Simulation summary

r²SCAN gives GaBa2O3Cl (P4/nmm) a ΔE_f of -2.66 eV per atom. r²SCAN gives Zn4Pt3Rh (P4/mmm) a ΔE_f of -0.57 eV per atom. r²SCAN predicts that MnP-type PdSi has a ΔE_f of -0.51 eV per atom. In the lab, it shows a formation enthalpy of -54 kJ/mol. r²SCAN predicts that SrPd2Si2 (I4/mmm) has a ΔE_f of -0.76 eV per atom. r²SCAN+rVV10 gives NiCs3O4 (I-42m) a ΔE_f of -1.16 eV per atom. r²SCAN predicts that Ag4SrAs2 (R-3m) has a ΔE_f of -0.38 eV per atom. r²SCAN+rVV10 gives ScYS3 (Pnma) a ΔE_f of -2.33 eV per atom. r²SCAN predicts that KCuAu3Zn (P-6m2) has a ΔE_f of -0.21 eV per atom. r²SCAN gives K2MoO4 (I-42d) a ΔE_f of -2.24 eV per atom. As measured, K2MoO4 (C2/m) has a formation enthalpy of -1498 kJ/mol, or -2.218 eV/atom (298.15 K). HSE06 predicts that AuTlI2 (C2/m) has a ΔE_f of -0.43 eV per atom. r²SCAN+rVV10 predicts that SnGaPd4Ba2 (Pmm2) has a ΔE_f of -0.73 eV per atom. r²SCAN+U gives V2HfMnO8 (I-4m2) a ΔE_f of -2.71 eV per atom.